Computed values

Formula & Symmetry & Case & Functional & Remark & Result & observed \\
\hline
K$_{2}$AgBi & Cmcm, #63 & neutral Ag monovacancy, relative to the pure elements, supercell of 32 atoms & rSCAN & doubtful: it includes the strain energy of another functional's geometry & formation energy 0.71 eV & - \\
HfZrSnSe$_{6}$ & P312, #149 & - & PET-OMat-S+D3(BJ) (machine-learned potential) & without LO-TO splitting & highest zone-center phonon 236 cm-1 & - \\
zincblende cadmium telluride & F$\bar{4}$3m, #216 & (110) surface, slab thickness = 11.4 Å & vdW-DF & - & ionization potential 5.23 eV & ionisation energy = 5.8 eV ((110) face) \\
AlB$_{2}$P$_{3}$ & P3m1, #156 & (11$\bar{2}$0) surface, slab thickness = 6.8 Å & DFT (PBEsol) & doubtful: it includes the strain energy of another functional's geometry & surface energy 1.03 J/m2 & - \\
TiGeSi & Fdd2, #43 & (010) surface, slab thickness = 6.5 Å & PET-OMat-S (machine-learned potential) & - & surface energy 1.53 J/m2 & - \\
Ta$_{3}$Ge$_{2}$Si$_{4}$ & C2, #5 & - & DFT (PBE) & - & lattice constant a 4.875 Å; lattice constant b 8.442 Å; lattice constant c 6.665 Å; density 9.693 g/cm³; mean distance to the nearest neighbour 2.599 Å; β of the conventional cell 90.10 ° & - \\
VS$_{2}$O$_{8}$ & R3, #146 & - & r2SCAN+D3(BJ) & - & largest spin moment on one atom 1.073 μB & - \\
molybdenum digermanide & - & (001) slab, approximately 8 Å thick & LDA+SOC & - & density of states within about 0.2 eV of the Fermi level 0.707 states/eV per atom & - \\
Al2PSb & R3m & (11-20) surface, 8.2 Å film & DFT (PBE) & - & electron affinity 4.08 eV & - \\
Sn$_{4}$Si$_{3}$Ge & Cm, #8 & - & GFN1-xTB (tight binding) & - & bulk modulus 61 GPa & - \\
VAlSb & P3$_{1}$12, #151 & - & DFT (PBE) & - & magnetic moment 0.15 μB/atom & - \\
HfZrN$_{2}$ & P4/mmm, #123 & - & revPBE & - & density of states within about 0.4 eV of the Fermi level 0.326 states/eV per atom; energy of mixing from HfN and ZrN in the Fm-3m structure 1.724 meV/atom & - \\
TiVCN & P4/mmm, #123 & - & DFT (r2SCAN) & - & calculated band gap 0.00 eV & - \\
Y3TiO6 & R3 & - & DFT (PBE) & doubtful: the average over energy may be far from the value at the Fermi level itself, and can even change the other way & spin polarisation near the Fermi level 89.69 % & - \\
CrNbC$_{2}$ & P$\bar{6}$m2, #187 & (11$\bar{2}$0) surface, slab thickness = 8.7 Å & DFT (r2SCAN) & doubtful: it includes the strain energy of another functional's geometry & surface energy 2.72 J/m2 & - \\
zirconium titanate & Pmma, #51 & (100) surface, slab thickness = 3.9 Å & PET-OMAD-S (machine-learned potential) & - & surface energy 0.72 J/m2 & - \\